| Crystal | Space group | Functional | Result | measured |
|---|---|---|---|---|
| ZnAs₂ | Pna2₁, #33 | r2SCAN | electron band mass 0.47 m_e | ZnAs2 (monoclinic, P21/c): electron mass 0.35 m_e |
| rutile-type RuO₂ | - | MACE-MPA-0 (machine-learned potential) | cell volume per atom 11.0 Å^3/atom | volume 10.45 Å³/atom (diffraction) |